First-principles data

DFT-r2SCAN run on RhRu3 (P-6m2, no. 187) finished: min. optical phonon freq. at Γ (imag. as negative) = 126.2 cm⁻¹
MS2 run on hexagonal lithium phosphide, -1% biaxial strain parallel to (0001) finished: min. optical phonon freq. at Γ (imag. as negative) = 130.5 cm⁻¹
HSE06@PBE run on cadmium chloride (CdCl2) (R-3m, no. 166), +1.6% [11-20] uniaxial strain finished: theoretical lowest direct band-gap energy E_dir = 4.848 eV; vs experimental value: unstrained CdCl2 (R-3m): band gap = 6.4 eV (single crystal, near-normal-incidence reflectance)
GFN1-xTB (tight binding) run on carbon (C) (R-3m, no. 166), pressure: 1 GPa finished: cell volume per atom = 8 Å³ per atom; vs experimental value: C (Fd-3m) at ambient pressure: volume = 5.67 Å³/atom (diffraction)
DFT (LDA) run on zinc-blende CdSe (F-43m), -1.6% uniaxial strain along [001] finished: electron effective mass = 0.05 mₑ; vs experimental value: CdSe (F-43m): electron mass = 0.119 m_e (film, doped, 10.5 nm, 4.2 K, cyclotron resonance)
PBEsol+SOC run on AlB2-type zirconium diboride, pressure: 2.5 GPa finished: DOS near EF (about ±0.2 eV) = 0.097 states/eV per atom
DFT-PBEsol run on NNbTa (P4/nmm, no. 129) finished: bulk resistivity at room temperature = 26 μΩ·cm
DFT-PBEsol run on Al3Ni2 (P-3m1, no. 164), keeping the Pt2Al3 lattice finished: ρph(300 K) in the ab plane = 7.598 μΩ·cm, phonon resistivity ρph parallel to c at room temperature = 11.91 μΩ·cm, λe-ph = 0.187, electronic mean free path ℓ at room temperature = 18.85 nm
revPBE run on LaGa2 (P6/mmm), on the lattice of YGa2 finished: DOS near EF (about ±0.2 eV) = 0.604 states/eV per atom, mean Fermi speed = 4.309 10⁵ m/s
DFT-PBEsol run on fluorite-type LuH2 (Fm-3m) finished: C44 = 80.36 GPa, Poisson's ratio (Voigt–Reuss–Hill average) = 0.237, polycrystalline P-wave velocity = 4.351 km/s, transverse elastic wave velocity in the polycrystal = 2.553 km/s, Debye temperature from elastic constants = 388.6 K; vs experimental value: Debye temperature = 361 K
DFT-r2SCAN run on rock-salt NbC (Fm-3m), +2.4% uniaxial strain along [110] finished: DOS near EF (about ±0.2 eV) = 0.363 states/eV per atom, mean Fermi speed = 8.216 10⁵ m/s, direction-averaged Drude plasma frequency = 7.576 eV, orientation-averaged ρλ product = 7.218 10⁻¹⁶ Ω m², strain-induced change in total energy = 9.765 meV atom⁻¹, applied uniaxial stress (σ > 0 for tension) = 11.46 GPa
DFT-PBEsol run on Sr3NAs (Pm-3m) finished: cell volume per atom = 26 Å³ per atom